DFT results

Bi2Ge3O9 (P63/m) was studied in HSE06, where its calculated band gap equals 4.48 eV.
CdHgO2 (C2/m) was studied in HSE06, where its calculated band gap equals 1.94 eV.
VTaO4 (I41md) was studied in HSE06, where its calculated band gap equals 2.75 eV.
Within HSE06, WRb2O4 (C2/m) is found to have a calculated band gap of 6.09 eV.
Within r²SCAN, Y2Co2In (Cmmm) is found to have a calculated band gap of 0.00 eV.
TaGaO4 (Pnc2) was studied in HSE06, where its calculated band gap equals 5.13 eV. In the lab, TaGaO4 (P2/c) shows a band gap of 4.61 eV (powder, diffuse reflectance).
Within r2SCAN0, TaPbF7 (P21/m) is found to have a calculated band gap of 7.96 eV.
GaZnAgS3 (Cm) was studied in DD-r2SCANH with spin-orbit coupling, where its calculated band gap equals 2.33 eV.
Within vdW-DF-cx, Sn5Se6 (C2/m) is found to have a calculated band gap of 0.00 eV.
In4AsP3 (I-42m) was studied in r²SCAN, where its calculated band gap equals 0.77 eV.
Within GW (G0W0@r2SCAN), rock-salt MgS (Fm-3m) (start: r²SCAN) is found to have a calculated band gap of 4.76 eV.
Within DD-RSH-CAM with spin-orbit coupling, InYO3 (P63cm) is found to have a calculated band gap of 4.73 eV. As measured, it has a band gap of 3.8 eV (powder, diffuse reflectance edge).
Within HSE06+D3, N2H8TiF6 (P-3m1) is found to have a calculated band gap of 7.29 eV.
In2AsP (I-42d) was studied in HSE06+D3, where its calculated band gap equals 1.09 eV.
ZnCd4Se5 (R3m) was studied in HSE06+D3, where its calculated band gap equals 1.63 eV.
CuInTe2 (I-42d) was studied in HSE06, where its calculated band gap equals 1.03 eV. In the lab, it shows a band gap of 0.98 eV (chalcopyrite).